First-principles data

SrAgIrGe2 [I-4m2] by PET-OMat-S (machine-learned potential) (remark: without LO-TO splitting) → highest phonon wavenumber at q = 0 (without LO–TO splitting) 203 cm-1
alpha-W2C [P-3m1] by PET-MAD-S 1.6 (machine-learned potential) (remark: without LO-TO splitting) → highest phonon wavenumber at q = 0 (without LO–TO splitting) 615 cm-1
ZrCuPdAl [F-43m] by PBEsol (remark: without LO-TO splitting) → highest phonon wavenumber at q = 0 (without LO–TO splitting) 252 cm-1
Ni2SnSb [P-6m2] by HSE06 (remark: without LO-TO splitting) → highest phonon wavenumber at q = 0 (without LO–TO splitting) 259 cm-1
FeIr2Cd3 [P4/mmm], fixed FeIr2Al3 cell by PBEsol (remark: without LO-TO splitting) → highest phonon wavenumber at q = 0 (without LO–TO splitting) 338 cm-1
CaCu2GeS4 [I222] by PET-OMat-S (machine-learned potential) (remark: without LO-TO splitting) → highest phonon wavenumber at q = 0 (without LO–TO splitting) 372 cm-1
NiAs-type ScTe, biaxially strained by -2% in the (11-20) plane by MACE-MPA-0 (machine-learned potential) (remark: without LO-TO splitting) → highest phonon wavenumber at q = 0 (without LO–TO splitting) 201 cm-1
Pd4Mg3In5 [P-43m] by r²SCAN (remark: without LO-TO splitting) → highest phonon wavenumber at q = 0 (without LO–TO splitting) 224 cm-1
CaNiLiGa [R3m] by PBEsol (remark: without LO-TO splitting) → highest phonon wavenumber at q = 0 (without LO–TO splitting) 404 cm-1
FeAu2Rh [I-4m2], at 4 GPa by HSE06 (remark: without LO-TO splitting) → highest phonon wavenumber at q = 0 (without LO–TO splitting) 192 cm-1
TiW2C2 [Immm] by r²SCAN (remark: without LO-TO splitting) → highest phonon wavenumber at q = 0 (without LO–TO splitting) 698 cm-1
TaMoGa [I4mm] by HSE06 (remark: without LO-TO splitting) → highest phonon wavenumber at q = 0 (without LO–TO splitting) 231 cm-1
rock salt KCl by LDA (remark: without LO-TO splitting) → highest phonon wavenumber at q = 0 (without LO–TO splitting) 163 cm-1 [experiment: highest zone-centre phonon 145.4 cm⁻¹]
La3AuS6 [P-1], biaxially strained by -3.6% in the (001) plane by PBE0 (remark: without LO-TO splitting) → highest phonon wavenumber at q = 0 (without LO–TO splitting) 374 cm-1
MnSb2 [I4/mcm] by HISS (remark: without LO-TO splitting) → highest phonon wavenumber at q = 0 (without LO–TO splitting) 189 cm-1
In2Al4N3As3 [P3m1] by MACE-MPA-0 (machine-learned potential) (remark: without LO-TO splitting) → highest phonon wavenumber at q = 0 (without LO–TO splitting) 716 cm-1
Cd5HgSSe5 [R3] by HSE06 (remark: without LO-TO splitting) → highest phonon wavenumber at q = 0 (without LO–TO splitting) 257 cm-1
InAl2NAs2 [Cm], at 12 GPa by PBEsol (remark: without LO-TO splitting) → highest phonon wavenumber at q = 0 (without LO–TO splitting) 704 cm-1
SrRuZn [P-6m2] by HSE06 (remark: without LO-TO splitting) → highest phonon wavenumber at q = 0 (without LO–TO splitting) 214 cm-1
CsCuC2 [P4/mmm] by PET-OMat-S (machine-learned potential) (remark: without LO-TO splitting) → highest phonon wavenumber at q = 0 (without LO–TO splitting) 1951 cm-1 [experiment: CsCuC2 (P42/mmc): highest zone-centre phonon 1945 cm⁻¹ (powder, Raman)]
CoNiB2 [Amm2] by HSE06 (remark: without LO-TO splitting) → highest phonon wavenumber at q = 0 (without LO–TO splitting) 766 cm-1
SrIn3 [R-3m] by vdW-DF-cx (remark: doubtful: it relaxed to a cell whose proportions differ from the given one's by over 8%; without LO-TO splitting) → highest phonon wavenumber at q = 0 (without LO–TO splitting) 140 cm-1
Cd2Zn3S4Se [I-4m2] by PBEsol (remark: without LO-TO splitting) → highest phonon wavenumber at q = 0 (without LO–TO splitting) 313 cm-1
MgRhCuGa [F-43m] by optB88-vdW (remark: without LO-TO splitting) → highest phonon wavenumber at q = 0 (without LO–TO splitting) 305 cm-1